When Cd4Al2PNO4 [Cm] is calculated with r2SCAN+D3(BJ) (remark: doubtful), the low-frequency dielectric constant is 11. When Ni3PdIn4 [Im-3m] is calculated with r2SCAN-L (remark: doubtful), the mean density of states in a window of roughly ±0.2 eV centred on EF is 0.415 states/eV per atom. When Ta2WNb [F-43m, #216] is calculated with PBEsol (remark: without LO-TO splitting), the maximum zone-center phonon frequency (no LO-TO splitting) is 217 cm⁻¹. When Nb3Mn2Pd [P4/mmm, #123] is calculated with SevenNet-0 (machine-learned potential), the formation energy from the elements is -0.2 eV/atom. When LaRu2SiAs [I4mm, #107] (-0.5% biaxial strain in the (001) plane) is calculated with PET-MAD-S 1.6 (machine-learned potential), the atomic volume is 18 Å³ per atom. We ran HSE06 on NaSeO4 [P-1] and found that its atomic volume is 15 Å³ per atom. We ran r2SCAN on MoNb2N3 [P63/mmc, #194] and found that its phonon-induced electrical resistivity parallel to the basal plane at 300 K is 36.70 μΩ-cm, its ρph(300 K) along c is 195.3 μΩ-cm, its total EPC strength λ is 0.716 and its electronic mean free path at T = 300 K is 4.603 nm. We ran PBEsol on ordered Sc0.5In0.5N [R-3m, #166] and found that its long-wavelength index of refraction (isotropic average) is 3.015 and its optical birefringence (extraordinary minus ordinary) is -0.087. When ordered Sc0.5Al0.5N [R-3m, #166] (-1.6% uniaxial strain along [11-20]) is calculated with PBEsol (remark: without LO-TO splitting), the maximum zone-center phonon frequency (no LO-TO splitting) is 690 cm⁻¹. When CuBS2 [I-42d, #122] (+3% uniaxial strain along [001]) is calculated with PBEsol, the mean lateral strain ε_lat is -0.960 %. We ran LDA on ordered Hf0.75Zr0.25 [P-6m2, #187] and found that its formation energy from the elements is 0.0 eV/atom. We ran PBEsol on Sn3ZnSeTe3 [Amm2, #38] and found that its bulk elastic modulus is 35 GPa. When Sc2HfAg [P4/mmm, #123] is calculated with PBEsol (remark: doubtful), the mean density of states in a window of roughly ±0.2 eV centred on EF is 1.026 states/eV per atom and the mean magnitude of the group velocity on the Fermi surface is 2.808 10⁵ m/s. When CsCaScF6 [P-6] is calculated with HSE06, the elastic modulus C33 is 171.5 GPa, the elastic modulus C44 is 38.00 GPa, the VRH Poisson's ratio is 0.346, the longitudinal sound velocity vl (polycrystalline) is 4.862 km s⁻¹, the polycrystalline shear wave velocity is 2.357 km s⁻¹ and the elastic-constant Debye temperature TD is 326.9 K. When orthorhombic perovskite lanthanum gallium oxide (+1.2% shear strain between [100] and [010]) is calculated with DD-PBE0, the computed band gap is 5.9 eV. In experiments on unstrained LaGaO3 (orthorhombic perovskite, Pnma), the band gap is 4.4 eV. When MoIr5 [Cmmm, #65] (at 8 GPa) is calculated with r2SCAN, the length of lattice vector a is 3.833 Å, the lattice constant b is 11.45 Å, the lattice parameter c is 3.846 Å, the calculated density is 20.79 g/cc, the mean distance to the closest neighbouring atom is 2.673 Å and the distance from iridium to the closest atom in its first coordination shell is 2.659 Å. We ran HSE06 on Hf2Ti3Pt [R-3m] and found that its bulk elastic modulus is 145 GPa. When NbSbP2O10 [P4mm, #99] (+1.6% biaxial strain in the (001) plane) is calculated with r2SCAN+D3(BJ)-ATM, the atomic volume is 12 Å³ per atom. We ran LDA on Ti3Pt2Al [P4/mmm, #123] and found that its mean density of states in a window of roughly ±0.2 eV centred on EF is 1.035 states/eV per atom. When ordered GeSe0.5Te0.5 [R3m, #160] (-1.5% uniaxial strain along [1-100]) is calculated with r2SCAN+rVV10, the total energy per atom referenced to zero strain is 1.134 meV per atom and the uniaxial stress σ (positive in tension) is -0.893 GPa. We ran MACE-MPA-0 (machine-learned potential) on CaSc2HfO6 [R-3, #148] and found that its bulk elastic modulus is 96 GPa. When HfMg5 [P2/m, #10] is calculated with SCAN+rVV10, the mean density of states in a window of roughly ±0.4 eV centred on EF is 0.617 states/eV per atom. We ran PBEsol on CsRbPtH2 [R3m] (remark: without LO-TO splitting) and found that its maximum zone-center phonon frequency (no LO-TO splitting) is 2025 cm⁻¹. When TiNiGa [P-62m, #189] (-1% biaxial strain in the (10-10) plane) is calculated with r2SCAN, the atomic volume is 13 Å³ per atom. When unstrained TiNiGa (P-62m) is measured, the volume is 14.08 Å³/atom (diffraction). We ran LDA on ordered In0.5Ga0.5S [P3m1, #156] and found that its elastic modulus C13 is 14.02 GPa, its elastic modulus C33 is 40.04 GPa, its elastic modulus C44 is 12.19 GPa and its VRH Poisson's ratio is 0.255. When HfZr2O6 [Cm, #8] is calculated with r2SCAN+rVV10 (remark: doubtful), the reciprocal of the direction-averaged inverse hole effective mass is 1.973 m0. When Na3Ag3Sb2 [R-3m, #166] (-1% uniaxial strain along [0001]) is calculated with PBEsol (remark: without LO-TO splitting), the maximum zone-center phonon frequency (no LO-TO splitting) is 224 cm⁻¹. When Ti4InMgC2 [P-6m2, #187] is calculated with HSE06, the computed band gap is 0.0 eV. When MoSiGe [P3212] (+1.5% biaxial strain in the (0001) plane) is calculated with r2SCAN, the min. optical phonon freq. at Γ (imag. as negative) is 149.7 cm⁻¹. We ran B1WC on ordered BeHg0.5Zn0.5Te2 [Pmm2, #25] and found that its computed band gap is 1.8 eV. When ZrNbSn [I4/mmm, #139] (+1% biaxial strain in the (110) plane) is calculated with r2SCAN, the min. optical phonon freq. at Γ (imag. as negative) is 85.53 cm⁻¹. When ordered In0.25Ga0.25Al0.5N [R-3m, #166] is calculated with PET-OMat-S (machine-learned potential), the atomic volume is 10 Å³ per atom.